| Compound | Space group | System | Functional | Remark | Result | observed |
|---|---|---|---|---|---|---|
| LiCo2Sn | Fm-3m | on the lattice of LiPd2Sn | DFT (LDA) | doubtful: the average over energy may be far from the value at the Fermi level itself, and can even change the other way | density of states within about 0.2 eV of the Fermi level 1.248 states/eV per atom | - |
| Ga3PAsSb | P3m1 | - | DFT-PBEsol | doubtful | density of states within about 0.2 eV of the Fermi level 0.031 states/eV per atom | - |
| silicon | P6$_{3}$/mmc | - | DFT-r2SCAN | - | density of states within about 0.2 eV of the Fermi level 0.377 states/eV per atom | - |
| Sn3Bi2 | Pn-3m | at 2 GPa | r2SCAN+rVV10 | doubtful: the k-mesh, or the interpolation on it, may be too coarse | density of states within about 0.2 eV of the Fermi level 0.298 states/eV per atom | - |
| LuYOsMg | F$\bar{4}$3m | - | DFT-r2SCAN | - | density of states within about 0.2 eV of the Fermi level 0.576 states/eV per atom; mean Fermi velocity 4.652 10⁵ m/s | - |
| cubic AlBi2O6Ti | Fm-3m | - | DFT-PBE | doubtful | density of states within about 0.2 eV of the Fermi level 0.323 states/eV per atom | - |
| silver indium selenide | P4/nmm | (001)-plane biaxial strain: +3%, cell clamped out of plane | DFT-PBEsol | - | density of states within about 0.2 eV of the Fermi level 0.322 states/eV per atom; mean in-plane stress, positive in tension 3.973 GPa | - |
| FeCo2Pt | Pmm2 | - | DFT-PBEsol | - | density of states within about 0.2 eV of the Fermi level 0.912 states/eV per atom; spin polarisation near the Fermi level -56.76 %; largest spin moment on one atom 2.698 μB | - |
| CoCu$_{3}$Al$_{3}$ | R3m | under biaxial strain of +1.2% in the (0001) plane | DFT (LDA) | - | density of states within about 0.2 eV of the Fermi level 0.519 states/eV per atom; spin polarisation near the Fermi level -9.51 %; largest spin moment on one atom 0.459 μB | - |
| CoPtCu | P3m1 | - | PW91 | - | density of states within about 0.2 eV of the Fermi level 0.910 states/eV per atom; mean Fermi velocity 3.737 10⁵ m/s; spin polarisation near the Fermi level -63.16 %; largest spin moment on one atom 1.770 μB | - |
| BaVO$_{2}$S | Pmm2 | +0.75% uniaxial strain parallel to [010] | rev-vdW-DF2 | - | density of states within about 0.2 eV of the Fermi level 0.420 states/eV per atom; spin polarisation near the Fermi level 75.76 %; largest spin moment on one atom 0.730 μB | - |
| Si5C3 | Cm | -1.6% biaxial strain in the (001) plane | DFT-PBE | - | density of states within about 0.2 eV of the Fermi level 0.115 states/eV per atom | - |
| ZrTiN2 | R-3m | -1.2% biaxial strain in the (0001) plane | DFT-PBE | - | density of states within about 0.2 eV of the Fermi level 0.398 states/eV per atom; energy relative to the unstrained cell 4.420 meV/atom; mean in-plane stress, positive in tension -5.457 GPa | - |
| In$_{3}$La | Pm$\bar{3}$m | - | DFT-PBEsol | - | density of states within about 0.2 eV of the Fermi level 0.534 states/eV per atom | - |
| TaGe | P63/mmc | - | vdW-DF-cx | - | density of states within about 0.2 eV of the Fermi level 0.485 states/eV per atom | - |
| Hf4ZrN5 | I4/mmm | +1% biaxial strain in the (001) plane | DFT (LDA) | - | density of states within about 0.2 eV of the Fermi level 0.306 states/eV per atom; energy relative to the unstrained cell 4.523 meV/atom; mean in-plane stress, positive in tension 6.795 GPa | - |
| CGeSi | Imma | - | RPBE | - | density of states within about 0.2 eV of the Fermi level 0.147 states/eV per atom | - |
| Cs$_{2}$NaAgF$_{6}$ | Fm$\bar{3}$m | - | PBE+D4 | - | density of states within about 0.2 eV of the Fermi level 0.949 states/eV per atom | - |
| copper indium telluride | R3m | - | DFT-PBE | - | density of states within about 0.2 eV of the Fermi level 0.124 states/eV per atom | - |
| RhNiAl$_{2}$ | P4/mmm | -1.2% uniaxial strain parallel to [001] | PW91 | - | density of states within about 0.2 eV of the Fermi level 0.450 states/eV per atom; mean Fermi velocity 4.348 10⁵ m/s; energy relative to the unstrained cell 0.811 meV/atom; uniaxial stress, positive in tension -1.024 GPa | - |
| CaZrPd2Pb | Cmmm | at 2 GPa | PW91 | doubtful: the k-mesh, or the interpolation on it, may be too coarse | density of states within about 0.2 eV of the Fermi level 0.503 states/eV per atom | - |
| rock-salt zirconium nitride | Fm$\bar{3}$m | under biaxial strain of +3% in the (001) plane | DFT-r2SCAN | - | density of states within about 0.2 eV of the Fermi level 0.339 states/eV per atom; mean Fermi velocity 9.898 10⁵ m/s; energy relative to the unstrained cell 37.84 meV/atom; mean in-plane stress, positive in tension 15.35 GPa | - |
| Pt$_{2}$GeSi | Pmn2$_{1}$ | under biaxial strain of +1.5% in the (010) plane | AM05 | - | density of states within about 0.2 eV of the Fermi level 0.257 states/eV per atom | - |
| CuWO$_{3}$ | Pm$\bar{3}$m | - | DFT-PBE | - | density of states within about 0.2 eV of the Fermi level 0.239 states/eV per atom; shear modulus (Hill average) 42.06 GPa; Young's modulus (Hill average) 118.8 GPa; elastic constant C11 444.2 GPa; elastic constant C12 116.0 GPa; elastic constant C44 8.35 GPa | - |
| NbSSe | - | sheet, +1.5% biaxial strain in its plane | DFT-PBE | - | density of states within about 0.2 eV of the Fermi level 0.973 states/eV per atom; energy relative to the unstrained cell 5.488 meV/atom; mean in-plane stress, positive in tension 1.867 N/m | - |
| CoPt$_{2}$Ni | P3m1 | under biaxial strain of -3% in the (0001) plane | DFT (LDA) | - | density of states within about 0.2 eV of the Fermi level 1.188 states/eV per atom; mean Fermi velocity 3.320 10⁵ m/s; spin polarisation near the Fermi level -65.66 %; largest spin moment on one atom 1.864 μB | - |
| ZrTi$_{2}$TaVN$_{5}$ | Imm2 | - | DFT-r2SCAN | - | density of states within about 0.2 eV of the Fermi level 0.448 states/eV per atom; spin polarisation near the Fermi level 14.76 %; largest spin moment on one atom 1.783 μB | - |
| LiIn$_{3}$O$_{2}$ | R$\bar{3}$m | - | DFT-PBE | - | density of states within about 0.2 eV of the Fermi level 0.477 states/eV per atom | - |
| Ni | Fm-3m | - | DFT-PBEsol | - | density of states within about 0.2 eV of the Fermi level 1.624 states/eV per atom; mean Fermi velocity 2.903 10⁵ m/s; spin polarisation near the Fermi level -78.79 %; shear modulus (Hill average) 109.3 GPa; Young's modulus (Hill average) 283.4 GPa; elastic constant C11 321.6 GPa | shear modulus 76 GPa (typical value), Young's modulus 214 GPa (fcc), C11 248.1 GPa (fcc, 298 K) |
| LaRh$_{3}$Ga$_{2}$ | P6/mmm | - | DFT-PBEsol | doubtful: the k-mesh, or the interpolation on it, may be too coarse | density of states within about 0.2 eV of the Fermi level 0.594 states/eV per atom | - |
| fcc cobalt | - | under uniaxial strain of -1.5% in the [110] direction, other dimensions fixed | optB88-vdW | - | density of states within about 0.2 eV of the Fermi level 1.133 states/eV per atom; mean Fermi velocity 3.740 10⁵ m/s; spin polarisation near the Fermi level -71.82 %; largest spin moment on one atom 1.587 μB | Co (cubic close-packed (fcc), nanocrystalline, Fm-3m): ordered moment 1.8 μB (film, 21.6 nm, for Co, 300 K, SQUID magnetometry) |
| TaNbS$_{8}$ | P422 | [100]–[001] shear strain: +2.4% | vdW-DF-cx | - | density of states within about 0.2 eV of the Fermi level 0.255 states/eV per atom | - |